DFT results

As measured, MnC2N2S2 (C2/m) has an ordered moment of 4.02 μB (for Mn, 1.5 K, neutron powder diffraction). Calculations on MnC2N2S2 in C2/m (spins 120° spiral) with HSE06+D3(BJ) yield a maximum spin magnetic moment on a single atom of 4.479 μB and an energy difference ΔE with respect to the FM-initialised solution of -32.50 meV per Mn atom.
Calculations on La2MnZnAs2S2 in P-4m2, No. 115 with LDA yield a maximum spin magnetic moment on a single atom of 3.480 μB.
With PBEsol, we obtain for Ag2MnSiS4 in I-42m, No. 121 (120° spin spiral) a maximum spin magnetic moment on a single atom of 3.958 μB and an energy difference ΔE with respect to the FM-initialised solution of -13.80 meV per Mn atom.
Calculations on Ta2WVTe8 in P3m1, No. 156 (-0.8% biaxial strain parallel to (0001)) with HSE06 yield a maximum spin magnetic moment on a single atom of 1.476 μB.
With PBEsol, we obtain for NiAg2Mn2O6 in R3, No. 146 a maximum spin magnetic moment on a single atom of 2.678 μB.
With PBEsol, we obtain for CrGaB2O6 in R-3 (spins up-up-down) a maximum spin magnetic moment on a single atom of 2.802 μB and a total energy with respect to the solution started from parallel spins of 0.514 meV per Cr atom.
With PBE+U, we obtain for Rb4NiMn2O6 in C2/m, No. 12 a maximum spin magnetic moment on a single atom of 3.780 μB.
With HSE06, we obtain for RbRuO2 in C2/c (at 1.5 GPa) a maximum spin magnetic moment on a single atom of 0.691 μB.
Calculations on KNaMnCl6 in C2, No. 5 (spin-parallel state) with PBE0 yield a maximum spin magnetic moment on a single atom of 3.069 μB.
Calculations on KCdCrBr6 in P312, No. 149 (-1% biaxial strain parallel to (0001)) with SCAN yield a maximum spin magnetic moment on a single atom of 2.960 μB.
With r²SCAN+D3(BJ), we obtain for C4MnNTe5 in C2/c, No. 15 (remark: doubtful: differences from other cells or methods may come from unequal k-meshes, smearings or other settings) a maximum spin magnetic moment on a single atom of 1.411 μB.
Calculations on Sc3CoIn2 in P4/mmm (at 10 GPa) with PBEsol (remark: doubtful) yield a maximum spin magnetic moment on a single atom of 0.509 μB.
With mBEEF, we obtain for FePd4Au in Pmmm (spins up-down-up-down) a maximum spin magnetic moment on a single atom of 3.501 μB and an energy referenced to the calculation started from parallel spins of 120.7 meV per Fe atom.
Calculations on BaMn2F6 in P-31m (on the lattice of PbMn2F6) with HLE17 yield a maximum spin magnetic moment on a single atom of 4.702 μB.
Calculations on Na2CoSe2 in Ibam, No. 72 (++− spin pattern) with HSE06 yield a maximum spin magnetic moment on a single atom of 2.459 μB.
Calculations on FeCoF6 in R-3, No. 148 with HISS yield a maximum spin magnetic moment on a single atom of 4.305 μB.
Calculations on FeCoC in P2/m, No. 10 (↑↓↑↓ spin order) with PBEsol yield a maximum spin magnetic moment on a single atom of 1.099 μB, an energy referenced to the calculation started from parallel spins of 59.31 meV per Fe atom and a mean density of states in a window of roughly ±0.4 eV centred on EF of 1.124 states/eV per atom.
With PBEsol, we obtain for InMnVF6 in P312, No. 149 a maximum spin magnetic moment on a single atom of 4.137 μB.
As measured, unstrained NiMoO4 (C2/m) has an ordered moment of 1.62 μB (for Ni, 1.5 K, neutron powder diffraction). Calculations on α-nickel molybdate in C2/m, No. 12 (+2.4% biaxial strain parallel to (001)) with SOGGA yield a maximum spin magnetic moment on a single atom of 1.544 μB.
With r²SCAN, we obtain for Fe2Pt3Pd2 in C2/m (spins 120° spiral) a maximum spin magnetic moment on a single atom of 3.378 μB and an energy referenced to the calculation started from parallel spins of 235.4 meV per Fe atom.
With HSE06, we obtain for MnGe4Se5 in I4 (remark: not the ground state) a maximum spin magnetic moment on a single atom of 4.471 μB.
With r²SCAN, we obtain for iron thioindate in I-4, No. 82 a maximum spin magnetic moment on a single atom of 3.355 μB.
With TM, we obtain for ZrCrSb in Pnma, No. 62 (+1.6% strain along [010], no Poisson relaxation) a maximum spin magnetic moment on a single atom of 3.060 μB.
With HSE06, we obtain for CsK2MnSe4 in I-42m, No. 121 (++− spin pattern) a maximum spin magnetic moment on a single atom of 2.849 μB.
Calculations on NdPd2Sn2 in I4/mmm, No. 139 with PBEsol yield a maximum spin magnetic moment on a single atom of 3.180 μB.
With rVV10, we obtain for IrMn in P4/mmm (+3.6% shear strain between [110] and [001]) (remark: doubtful: the result may have an error that comes from the set-up or the analysis) a maximum spin magnetic moment on a single atom of 2.184 μB.
Calculations on CmO2 in Fm-3m (-1.5% biaxial strain in the (111) plane) with PBEsol yield a maximum spin magnetic moment on a single atom of 6.029 μB, a strain energy of 4.160 meV atom⁻¹ and a mean biaxial stress (tension positive) of -3.543 GPa.
With r²SCAN, we obtain for Ag5Co2S4Br in Imm2 a maximum spin magnetic moment on a single atom of 2.011 μB.
With N12-SX, we obtain for MnSnCl6 in P312 (on the lattice of MgSnCl6) a maximum spin magnetic moment on a single atom of 4.441 μB.
With HSE06, we obtain for Ba2UMnO6 in Fm-3m, No. 225 a maximum spin magnetic moment on a single atom of 4.440 μB.
Calculations on Sr3MnO in Pm-3m with PBEsol yield a maximum spin magnetic moment on a single atom of 4.037 μB, a Poisson's ratio (Hill) of 0.235, an aggregate compressional wave velocity VP of 4.133 km/s, a polycrystalline transverse sound velocity of 2.431 km/s and a Debye temperature from elastic constants of 266.9 K.
With r²SCAN+D3(BJ), we obtain for HfZrMoTiO8 in P222, No. 16 (ε_[010] = -0.8%, uniaxial) a maximum spin magnetic moment on a single atom of 1.195 μB, a strain energy of 0.667 meV atom⁻¹ and an axial stress under uniaxial loading (tensile positive) of -2.567 GPa.